Computed values

Ag<sub>6</sub>InSn (P4/mmm, no. 123) was studied in PBEsol (remark: doubtful), where its N(E) within ~0.2 eV of E<sub>F</sub> equals 0.346 states/eV per atom.
GeSi<sub>3</sub>O<sub>8</sub> (Cmmm, no. 65) was studied in GLLB-SC, where its theoretical minimum direct band gap equals 6.416 eV.
Ba<sub>4</sub>Nb<sub>2</sub>O<sub>9</sub> (P-3m1, no. 164) was studied in SCAN (remark: doubtful), where its conduction-band effective mass equals 0.77 m₀.
Pb2ZrTiO6 (P4mm) (-3.6% biaxial strain in the (110) plane, other dimensions held) was studied in PBEsol, where its ⟨d<sub>NN</sub>⟩ equals 2.017 Å, its minimum first-shell distance around Zr equals 1.961 Å and its largest Zr–ligand distance in the first coordination shell equals 2.157 Å.
Mn<sub>3</sub>Co<sub>3</sub>Sn<sub>2</sub> (P4mm, no. 99) ([100] axis strained uniaxially by +1.5%) was studied in PBEsol (remark: not the ground state), where its c lattice constant equals 7.100 Å, its density equals 9.117 g cm⁻³, its ⟨d<sub>NN</sub>⟩ equals 2.570 Å, its minimum first-shell distance around Mn equals 2.533 Å, its largest Mn–ligand distance in the first coordination shell equals 2.726 Å and its mean transverse strain ε<sub>trans</sub> equals -0.544 %.
Within PBE, Cu<sub>2</sub>AgF<sub>4</sub> (Cmmm, no. 65) is found to have a density of 4.943 g cm⁻³, a ⟨d<sub>NN</sub>⟩ of 2.041 Å, a cell parameter a of 6.064 Å, a lattice parameter b of 9.292 Å, a c lattice constant of 3.708 Å and an avg. NN distance at the Cu site (4 neighbors) of 2.015 Å.
Mg<sub>2</sub>Zn<sub>3</sub>Cd<sub>3</sub>O<sub>8</sub> (Pm, no. 6) was studied in PBEsol, where its cell parameter a equals 5.833 Å, its lattice parameter b equals 3.333 Å, its c lattice constant equals 11.13 Å, its density equals 5.524 g cm⁻³, its ⟨d<sub>NN</sub>⟩ equals 2.008 Å and its conventional-cell β equals 99.35 deg.
Zn<sub>3</sub>SiO<sub>5</sub> (P4/nmm, no. 129) (ε<sub>biax</sub> = +1% in the (001) plane, all other strains zero) was studied in LDA (remark: doubtful), where its directionally averaged hole effective mass (harmonic mean) equals 1.442 m₀.
L12 HfIr<sub>3</sub> was studied in MACE-MPA-0 (machine-learned potential), where its atomic volume equals 16 Å3/atom. Experimentally, HfIr3 (Pm-3m) has a volume of 15.13 Å³/atom (diffraction).
LiMgPtSn (F-43m, no. 216) was studied in PBE, where its atomic volume equals 17 Å3/atom. Experimentally, it has a volume of 16.36 Å³/atom (diffraction).
PtNi<sub>2</sub>RuAl<sub>2</sub> (P4mm, no. 99) was studied in PET-OMat-S (machine-learned potential), where its C<sub>44</sub> equals 128.6 GPa, its VRH Poisson's ratio equals 0.346, its polycrystalline longitudinal elastic wave velocity v<sub>l</sub> equals 5.244 km s⁻¹, its v<sub>t</sub> (polycrystal) equals 2.547 km s⁻¹ and its Θ<sub>D</sub> (elastic) equals 363.1 K.
Within PBE, MnSe (F-43m, no. 216) (magnetic moments reversed on every other (001) plane) is found to have a net spin moment of 0.0 μB/atom.